Calculated properties

With PBE, we obtain for a neutral vanadium-on-Si antisite in VSi2 [P3112] (periodic cell with 27 atoms) an electronic density of states near the Fermi level (within about 0.4 eV) of 0.492 states/eV per atom.
Calculations on L12 Fe3Ge with PBE yield an electronic density of states near the Fermi level (within about 0.4 eV) of 0.825 states/eV per atom, a spin polarization near E_F of -46.68 % and a largest atomic spin magnetic moment of 2.123 μB. In experiments on it, the ordered moment is 2.2 μB (for Fe, by magnetisation measurements).
With PBEsol, we obtain for Sn8PtPd [C222] an electronic density of states near the Fermi level (within about 0.4 eV) of 0.374 states/eV per atom, a G_VRH of 31.03 GPa, an E_Hill of 81.27 GPa, a highest Γ-point phonon frequency of the simulation cell of 164.6 cm⁻¹, an enthalpy of mixing ΔH_mix from the Ccce end members PtSn4 and PdSn4 of 1.816 meV per atom and a Poisson's ratio (Voigt–Reuss–Hill average) of 0.310.
With optB88-vdW, we obtain for an As atom occupying a Si lattice site (As_Si) (next to 1 Co and 3 Ni) in NiCo2Si6 [P-3m1] (doped with 4.17% arsenic) an electronic density of states near the Fermi level (within about 0.4 eV) of 0.251 states/eV per atom.
Calculations on a Cu substitutional (Cu_Ni) in hexagonal close-packed Ni (doped with 6.25% copper) with PBEsol yield an electronic density of states near the Fermi level (within about 0.4 eV) of 1.586 states/eV per atom, a spin polarization near E_F of -66.86 %, a total spin moment per cell of 9.057 μB and a largest atomic spin magnetic moment of 0.659 μB.
Calculations on ordered Ge0.5Si4.5C [P3m1] with GFN1-xTB (tight binding) yield an electronic density of states near the Fermi level (within about 0.4 eV) of 0.072 states/eV per atom, a G_VRH of 39.95 GPa, an E_Hill of 104.4 GPa, an elastic stiffness c11 of 134.3 GPa, an elastic stiffness c12 of 66.75 GPa and an elastic stiffness c13 of 51.17 GPa.
With r²SCAN, we obtain for a neutral C interstitial in Al [Fm-3m] (36-atom cell) an electronic density of states near the Fermi level (within about 0.4 eV) of 0.381 states/eV per atom.
With LDA, we obtain for a Ga atom occupying a Co lattice site (Ga_Co) in NiCoFe2 [P4/mmm] (doped with 12.5% gallium) an electronic density of states near the Fermi level (within about 0.4 eV) of 1.275 states/eV per atom, a spin polarization near E_F of 2.44 %, a total spin moment per cell of 46.71 μB and a largest atomic spin magnetic moment of 2.160 μB.